Compound, Symmetry, Case, Method, Remark, Volume [Å³ per atom], observed
tetragonal Ni₅CuGa₄, No. 123, -2.4% biaxial strain in the (001) plane, DFT (r2SCAN), -, 11.6, -
tetragonal ordered Mg₀.₆Hg₀.₄Se, No. 119, -0.75% biaxial strain in the (001) plane, MACE-MPA-0 (machine-learned potential), -, 28.6, -
CrS, P63/mmc, -, PET-OMat-S (machine-learned potential), not the ground state, 14.9, volume = 14.81 Å³/atom (diffraction)
triclinic ordered AuN₂Te₀.₅Se₀.₅, No. 2, P-1 order with 67% unlike pairs, r²SCAN+D3(BJ), -, 24.1, -
tetragonal Zn₂GeVAs₄, No. 121, -, MACE-MPA-0 (machine-learned potential), not the ground state, 23.3, -
triclinic GaSe₂, No. 1, +1.6% uniaxial strain along [100], hybrid DFT (HSE06), -, 27.0, -
tetragonal AuGa₃As₂Se₂, No. 115, -, rev-vdW-DF2, -, 24.2, -
tetragonal ordered Hg₀.₆Zn₀.₄S, No. 119, -, PET-OMat-S (machine-learned potential), -, 24.0, -
monoclinic yttrium dicarbide (YC₂), No. 12, -, DFT (r2SCAN), -, 13.2, YC2 (I4/mmm): volume = 13.95 Å³/atom (diffraction)
hexagonal ZrIrSn, No. 189, -, r²SCAN+SOC, -, 19.3, volume = 18.88 Å³/atom (diffraction)
triclinic La₄Y₃AlO₁₂, No. 2, +1.2% biaxial strain in the (100) plane, PET-OMAD-S (machine-learned potential), -, 14.4, -
TiCoGe, P-62m, at 10 GPa, PET-OMat-S (machine-learned potential), -, 13.0, -
orthorhombic Ca₄RhIn₃, No. 25, -, DFT (PBEsol), doubtful: it relaxed to a cell whose proportions differ from the given one's by over 8%, 27.3, -
Ni4GeS4Se, R3m, -, PET-OMat-S (machine-learned potential), -, 14.7, -
Ba2ZnBi2, Ibam, +1.2% uniaxial strain along [010], MACE-MPA-0 (machine-learned potential), -, 38.9, "unstrained Ba2ZnBi2 (Ibam): volume = 36.96 Å³/atom (200 K, diffraction)"
TiMo, C2/m, -, DFT (PBEsol), -, 15.5, -
rhombohedral Pt₃Mn₄, No. 146, at 10 GPa, DFT (r2SCAN), not the ground state; doubtful, 14.3, -
SrCo3B, Imma, -, MACE-MPA-0 (machine-learned potential), -, 15.0, -
CsAgPdSe2, Imm2, -, MACE-MPA-0 (machine-learned potential), -, 31.6, -
tetragonal MnGaGe, No. 129, +3.6% biaxial strain in the (001) plane, rSCAN, doubtful, 16.1, -
orthorhombic ordered YAs₀.₂₅P₀.₅Sb₀.₂₅, No. 74, Imma order with 46% unlike pairs, DFT (PBEsol), -, 24.0, -
monoclinic Ti₅In₂, No. 12, -3% uniaxial strain along [001], DFT (PBEsol), -, 17.4, -
hexagonal ScCuPb, No. 186, -, HSE12, -, 20.1, -
monoclinic Li₂PbSnS₂Se₂, No. 3, P2 order with 44% unlike pairs, DFT (r2SCAN), -, 24.1, -